Computed values

C5H14ClN3 (space group P21/c), at a pressure of 2 GPa; HSE06+D3; computed band-gap energy: 5.9 eV
cubic CaSiO3 perovskite (space group Pm-3m); HSE; computed band-gap energy: 5.9 eV
Gd1 Sn3 (space group P4/mmm); PBEsol+U+SOC; computed band-gap energy: 0.0 eV
S2 Se2 Sn3 Te2 (space group P3m1); r²SCAN; computed band-gap energy: 0.0 eV
B3 In4 P7 (space group Imm2), at a pressure of 6 GPa; TM; computed band-gap energy: 0.3 eV
Zr8OsRu (space group P-1); HSE; computed band-gap energy: 0.0 eV
C12H20CoN2O12 (space group C2/m); optB88-vdW; computed band-gap energy: 0.6 eV
Al3 Ta2 (space group Cmcm); DFT-LDA; computed band-gap energy: 0.0 eV
S6 V2 W1 (space group C2/m); rev-vdW-DF2; computed band-gap energy: 0.0 eV
Al2 Zr1 (space group P6222), in the ZrSi2 lattice; rev-vdW-DF2; computed band-gap energy: 0.0 eV [measured: unstrained Al2 Zr1 (P63/mmc): band gap = 0 eV (a metal, no gap)]
C1 S2 (space group P42/mnm), at a pressure of 0.5 GPa; HSE06+D3; computed band-gap energy: 3.8 eV
Mg4 Pt2 Sr1 Y1 (space group Amm2); DFT-LDA; computed band-gap energy: 0.0 eV
orthorhombic inverse perovskite Ca3SiO (space group Pnma), -2.25% uniaxial deformation along [100]; HSE; computed band-gap energy: 0.6 eV [measured: unstrained Ca3SiO (Pnma): band gap = 0.87 eV (powder, diffuse reflectance)]
Br4 I2 Sn3 (space group P-3m1), +2% isotropic strain within the (0001) plane; HSE; computed band-gap energy: 2.6 eV
Zr3PtS4Te4 (space group P2/m); vdW-DF-cx; computed band-gap energy: 0.0 eV
Fe2 Mn2 Ni3 Pd1 (space group C2/m); HSE; computed band-gap energy: 0.0 eV